Compound; Symmetry; Case; Theory; Calculated maximum gap around the Fermi energy [eV]; Calculated energy gap between occupied and unoccupied states [eV]; experimental value
SnSSe; P2₁/m; +1.6% biaxial strain in the (100) plane (hexagonal {0001}); HSE06@PBE; 1.230; 1.230; SnSSe (alloy, P-3m1): band gap 1.59 eV (nanostructure, diffuse reflectance)
rock-salt CaSe; Fm3̄m; -; PBE0@PBE; 3.843; 3.843; band gap 3.85 eV (NaCl structure, 2 K, indirect, X-Gamma)
CsCaYTe3; Cmcm; S substituting for Te (4-fold site), 1 in 18; HSE06; 2.324; 2.324; -
ZnAl₂O₄; I4₁/amd; substitutional cobalt impurity at the aluminum site, on 1 of 8 sublattice sites; HSE06; 4.565; 4.565; -
PbF₂; R3̄m; neutral lead vacancy, biaxial ε∥ = -3% on (111), 24 atoms/cell; r2SCAN; 3.165; 1.229; undoped PbF2 (phase not stated): band gap 5.8 eV (300 K)
Cd₂ZrO₄; Fd3̄m; neutral zirconium vacancy, 28-atom supercell; PBEsol; 1.474; 0.000; -
TiSi₄C₅; R3m; substitutional antimony impurity at the silicon site (site 2 of 4), on 1 of 16 sublattice sites; r2SCAN; 1.707; 0.000; -
2H-AlP; -; -; LDA; 1.800; 1.800; AlP (F-43m): band gap 2.45 eV (300 K, indirect)
InGaAl₄N₆; Cm; -; PBE; 2.283; 2.283; -
SnGeSi₄N₈; Pm; substitutional sulfur impurity at the nitrogen site (site 4 of 8), dopant: S, 12.5%; revPBE+D3(BJ); 0.953; 0.000; -
ZnSb2O4; P42/mbc; -; r2SCAN; 3.010; 3.010; -
2H-SiC; P6₃mc; substitutional boron impurity at the carbon site, doped at 1 in 18, biaxially strained by -0.75% in the (0001) plane; PBEsol; 1.635; 0.000; undoped SiC (2H, P63mc): band gap 3.2 eV
α-cristobalite SiO2; P41212; B substituting for Si, 12.5% B; PBE; 5.861; 0.187; undoped SiO2 (quartz, P3121): band gap 9.0 eV (approximate)
In2Al2P3Bi; Pm; -; TPSS; 0.304; 0.304; -
SnSi₅C₆; P3m1; substitutional phosphorus impurity at the silicon site (site 1 of 5), on 1 of 15 sublattice sites; PBEsol; 1.013; 0.000; -
HfZrO₄; P2₁/m; -; PBE; 4.230; 4.230; -
orthorhombic BaBr₂; Pnma; -; r2SCAN; 4.800; 4.800; -
TaNbO₅; Pm; neutral niobium on the tantalum site, 28-atom supercell; PBEsol; 1.857; 1.857; -
α-LiAlO₂; -; neutral aluminum on the lithium site, 64-atom supercell; mBJ; 5.959; 2.495; -
GeSi₄; C2/m; neutral native germanium interstitial, 30-atom supercell; GFN1-xTB (tight binding); 0.235; 0.000; Si0.8Ge0.2 (alloy, amorphous): optical gap 1.62 eV (film, hydrogenated (a-Si1-xGex:H), glow discharge)
SnGeO₄; Cmmm; -; r2SCAN+rVV10; 1.658; 1.658; -
KAlTe₂; I4/mcm; substitutional germanium impurity at the aluminum site, doped at 1 in 8, biaxially strained by -2% in the (001) plane; PBEsol; 0.799; 0.000; -
Si2GeSn; P-4m2; -; HSE06; 0.771; 0.771; -
M-type LuTaO₄; -; -; HSE06@PBE; 5.924; 5.924; -
willemite-II Si₃N₄; I4̄3d; substitutional oxygen impurity at the nitrogen site, dopant: O, 3.12%; GFN1-xTB (tight binding); 4.133; 0.000; undoped Si3N4 (amorphous): band gap 5.0 eV (stoichiometric)
4H-ZnS; -; substitutional aluminum impurity at the zinc site (site 2 of 2), dopant: Al, 25%; WC; 1.656; 0.000; undoped ZnS (4H, P63mc): band gap 3.85 eV
Bi₂GaAlO₆; R3; -; optB88-vdW; 3.026; 3.026; -
ScAl₅N₆; R32; substitutional carbon impurity at the nitrogen site (site 2 of 3), dopant: C, 8.33%; mBJ; 2.673; 0.277; -
Ga₃Al₃P₂As₄; P3m1; substitutional indium impurity at the gallium site (site 1 of 3), on 1 of 9 sublattice sites; HSE06@PBE; 1.673; 1.673; -
KCl; Immm; -1% biaxial strain in the (110) plane; r2SCAN+D3(BJ)-ATM; 5.939; 5.939; unstrained KCl (rocksalt, Fm-3m): band gap 8.4 eV
BaB₂S₄; Cc; neutral boron vacancy (3-fold site), 28-atom supercell; PBE; 1.288; 0.413; -
LiGaSSe; Pmn2₁; -; PBEsol; 0.700; 0.700; -